Task: estimate the r2SCAN result for VNbCN (P3m1) (+3% biaxial strain in the (0001) plane).
Answer: cell volume per atom 10 Å³/atom

Task: estimate the optB88-vdW result for Pt2SSeTe2 (Pm) ((001)-plane biaxial strain: +1%).
Answer: cell volume per atom 24 Å³/atom

Task: estimate the rev-vdW-DF2 result for MnPSe3 (R-3) (at 2 GPa).
Answer: cell volume per atom 22 Å³/atom

Task: estimate the GFN1-xTB (tight binding) result for AlAsGa$_3$P$_3$ (Cm, no. 8) ((001)-plane biaxial strain: +1.5%).
Answer: cell volume per atom 23 Å³/atom

Task: estimate the PBEsol result for As$_3$Ga$_4$Sb (Cm, no. 8).
Answer: cell volume per atom 24 Å³/atom

Q: What does BLYP give for Na$_2$OSe (P$\bar{6}$m2, no. 187) (under an applied pressure of 10 GPa)?
A: The cell volume per atom is 16 Å³/atom.

Task: estimate the PET-OMat-S (machine-learned potential) result for BiKO$_6$Ti$_2$ (P4/mmm, no. 123).
Answer: cell volume per atom 12 Å³/atom

Q: What does PBEsol give for cubic PbHfO3 (Pm-3m)?
A: The cell volume per atom is 14 Å³/atom.
In experiments on PbHfO3 (Pbam), the volume is 14.12 Å³/atom (diffraction).